Calculated properties

We ran RPBE on RhSc₃C₄ in C2/m, #12 (compare: mixture) and found that its V0 (RPBE) is 11.94 Å³ per atom and its RPBE formation energy is -0.453 eV per atom. Experiment gives RhSc3C4 (C2/m) a volume of 11.55 Å³/atom (diffraction).
We ran r2SCAN+DMFT at 600 K with a fixed double counting, paramagnetic on Ni₉Mg₂Ca in R3̄m, #166 and found that its computed paramagnetic-phase band gap from dynamical mean-field theory is 0.0 eV, its DMFT instantaneous local magnetic moment is 0.968 Bohr magnetons and its local magnetic moment at long times in dynamical mean-field theory is 0.17 Bohr magnetons.
When BaW2O6 in C2/m is calculated with r2SCAN meta-GGA, the shear modulus is 43 GPa and the Young's modulus is 114 GPa.
We ran PBEsol+DMFT at 600 K on Ti₉Li₄O₂₀ in I4₁/a, #88 and found that its magnetic-ion character at the poorer band edge in DMFT, set to 0 if gapless or if a wide band determines the gap is 0.00 %.
When CrMg₃O₆ in R3̄, #148 is calculated with r2SCAN meta-GGA, the computed minimum direct band gap is 0.97 eV.
We ran r2SCAN meta-GGA on Ga₂SiS in I4̄2d, #122 and found that its shear modulus is 41 GPa and its Young's modulus is 102 GPa.
We ran r2SCAN meta-GGA on InCu₄Mg in F4̄3m, #216 and found that its net spin moment is 0.0 μB/atom.
We ran r2SCAN+U on Na₆Cu₉P₈O₃₂ in P1̄, #2 and found that its E_f is -2.0 eV per atom.
When NaAgMnTe2 in P3m1 is calculated with r2SCAN+rVV10, the density is 5.44 g cm⁻³, the E_hull (compound itself excluded from the hull) is 6 meV/atom and the E_coh per atom is 3.15 eV per atom.
We ran r2SCAN meta-GGA on TiZr₅N₆ in P6₃/mcm, #193 and found that its cell volume per atom is 12 Å³ per atom.
When Y₃Sr₂Ba₄Sb₃O₁₈ in P1, #1 is calculated with r2SCAN meta-GGA, the density is 6.18 g cm⁻³, the E_hull (compound itself excluded from the hull) is 12 meV/atom and the E_coh per atom is 5.68 eV per atom.
We ran r2SCAN+U on diiron nickel tetraoxide in P4₁22, #91 and found that its shear modulus is 75 GPa and its Young's modulus is 201 GPa. Experimentally, NiFe2O4 (Fd-3m) has a shear modulus of 73.4 GPa (polycrystal, 298 K) and a Young's modulus of 180 GPa.
We ran r2SCAN meta-GGA on Y₃SiS₂ in Immm, #71 and found that its net spin moment is 0.0 μB/atom.
We ran r2SCAN meta-GGA on Ta₂Nd₂CaN₆ in I4/mmm, #139 and found that its density is 8.08 g cm⁻³ and its E_hull (compound itself excluded from the hull) is 8 meV/atom.
When SrMnO2 in P2/c is calculated with r2SCAN meta-GGA, the computed band gap is 1.8 eV.
We ran r2SCAN+rVV10 on ZnCuTe₂ in I4̄2d, #122 and found that its net spin moment is 0.0 μB/atom.
When In₆Ba(041) in Cmmm, #65 is calculated with r2SCAN meta-GGA, the γ_surf is 0.4 J/m².
When Ti3NiO in Cmcm is calculated with DFT (PBEsol), the shear modulus is 92 GPa and the Young's modulus is 237 GPa.
We ran r2SCAN meta-GGA on CuPtLaGe₂(101) in P4/nmm, #129 and found that its γ_surf is 1.2 J/m².
We ran r2SCAN+rVV10 on davidlloydite (Zn₃(AsO₄)₂·4H₂O) and found that its shear modulus is 26 GPa and its Young's modulus is 67 GPa.
We ran r2SCAN+rVV10 on orthorhombic potassium calcium trichloride and found that its net spin moment is 0.0 μB/atom.
We ran r2SCAN meta-GGA on Mg₂Na₂Si₂O₇ in P3̄1m, #162 and found that its density is 3.16 g cm⁻³ and its E_coh per atom is 5.47 eV per atom.
We ran AFQMC on cohesion (with the RPA's size correction) on Ca₂BaCl₆ in P3̄1m, #162 and found that its AFQMC cohesive energy is 4.323 eV per atom and its correlation fraction of the cohesive energy (E_coh^corr/E_coh) is 20 %.
We ran r2SCAN meta-GGA on Mg₃Se₂S in Cc, #9 and found that its cell volume per atom is 25 Å³ per atom.